Simulation summary

PET-OMAD-S (machine-learned potential) gives Ta3Pd2 (space group I4/mmm) ((100) in-plane biaxial strain of +3%) a cell volume per atom of 16.7 Å³ per atom.
DFT-PBEsol predicts that La2AsTe (space group P6_3/mmc) has a cell volume per atom of 30.9 Å³ per atom.
SevenNet-0 (machine-learned potential) predicts that Y3IrCuNiAl3 (space group P-62m) has a cell volume per atom of 19.1 Å³ per atom.
DFT-HSE06 gives ditungsten boride (space group I4/mcm) (pressure: 6 GPa) a cell volume per atom of 12.0 Å³ per atom. When W2B (I4/mcm) at ambient pressure is measured, the volume is 12.26 Å³/atom (diffraction).
EAM (force field) gives CoNi3Cu2 (space group P3m1) a cell volume per atom of 11.2 Å³ per atom.
DFT-r2SCAN predicts that Ni5Sn (space group C2/m) has a cell volume per atom of 11.9 Å³ per atom.
DFT-PBEsol predicts that CaFeNiSi2 (space group I-4m2) has a cell volume per atom of 14.7 Å³ per atom.
vdW-DF-C09 predicts that BaRh3Zn2 (space group P6/mmm) (-3.6% biaxial strain in the (0001) plane) has a cell volume per atom of 17.0 Å³ per atom.